Computed values

WC gives cubic intermetallic Na₃Au in Fm3̄m, cubic a calculated energy band gap of 0.0 eV.

PBEsol gives TaNbV2O10 in P4 a ΔH_f of -2.6 eV atom⁻¹.

r2SCAN+rVV10 predicts that hexagonal germanium telluride (GeTe) in P6₃mc, hexagonal has a V/N of 34 Å³/atom. When GeTe (Fm-3m) is measured, the volume is 27.16 Å³/atom (diffraction).

LDA gives orthorhombic Ga₃P₂As in Imm2, orthorhombic a V/N of 21 Å³/atom.

PBEsol predicts that β-cobalt has a C12 of 199.4 GPa, a C44 of 169.2 GPa, a maximum spin magnetic moment on a single atom of 1.669 μ_B, a Poisson's ratio (Voigt–Reuss–Hill average) of 0.291, a polycrystalline longitudinal sound velocity of 6.616 km s⁻¹ and a shear sound speed (polycrystalline) of 3.592 km s⁻¹. In the lab, Co (Fm-3m) shows a C12 of 160 GPa (298 K), a C44 of 92 GPa (298 K) and a Poisson's ratio of 0.337 (β (fcc), 298 K). In the lab, Co (P63/mmc) shows a longitudinal speed of sound of 5.73 km/s (polycrystal) and a transverse speed of sound of 3000 m/s. In the lab, Co (cubic close-packed (fcc), nanocrystalline, Fm-3m) shows an ordered moment of 1.8 μB (film, 21.6 nm, for Co, 300 K, SQUID magnetometry).

HSE06 predicts that orthorhombic tantalum niobium oxide (TaNbO₅) in Pmmm, orthorhombic (remark: doubtful: it includes the strain energy of another functional's geometry) has an energy relative to the P2/m ordering of 0.531 meV atom⁻¹.

PBE gives rhombohedral Hf₄TiC₂N₃ in R3m, rhombohedral (uniaxial [0001] strain of -1.5%) a density of states N(E) averaged over approximately E_F ± 0.2 eV of 0.249 states/eV per atom.

MACE-MPA-0 (machine-learned potential) predicts that monoclinic AlGa₂BN₄ in Pm, monoclinic has a lowest ω_opt(Γ) (< 0 if imaginary) of -195.7 cm^-1.

rev-vdW-DF2 gives hexagonal sodium carbide (NaC₁₂) in P6/mmm, hexagonal a density of states N(E) averaged over approximately E_F ± 0.4 eV of 0.135 states/eV per atom.

r2SCAN predicts that monoclinic indium gallium scandium nitride (InGaSc₂N₄) in Pm, monoclinic has a V/N of 14 Å³/atom.

PW91 predicts that orthorhombic yttrium scandium aluminum nitride (YScAl₂N₄) in Pmm2, orthorhombic has a calculated E_g (direct) of 0.985 eV.

PBE gives monoclinic Mn₃HgS₃Se in Pm, monoclinic (remark: doubtful) an average electron effective mass of 0.88 m_e.

PET-MAD-S 1.6 (machine-learned potential) predicts that Ba2Zr6BCl17 in I4/m (-1.2% biaxial strain in the (110) plane) has a strain energy per atom of 1.531 meV atom⁻¹ and an average in-plane stress (tensile positive) of -0.746 GPa.

PBE predicts that Cd2SSe in P3m1 (-0.75% uniaxial strain along [0001]) has a lattice parameter a of 4.301 angstrom, a c of 6.954 angstrom, a crystallographic density D_x of 5.007 g cm⁻³, an average nearest-neighbour interatomic distance of 2.597 angstrom, a shortest bond length from Se to its first coordination sphere of 2.656 angstrom and a longest Se–neighbour distance in the first coordination sphere of 2.684 angstrom.

PBEsol predicts that double perovskite strontium copper tellurate has a magnetic moment per atom of 0.1 μB per atom.

MACE-MPA-0+D3(BJ) (machine-learned potential) predicts that cubic hafnium silicate (HfSiO₄) in F4̄3m, cubic has a V/N of 23 Å³/atom. Measurements on HfSiO4 (I41/amd) find a volume of 10.73 Å³/atom (diffraction).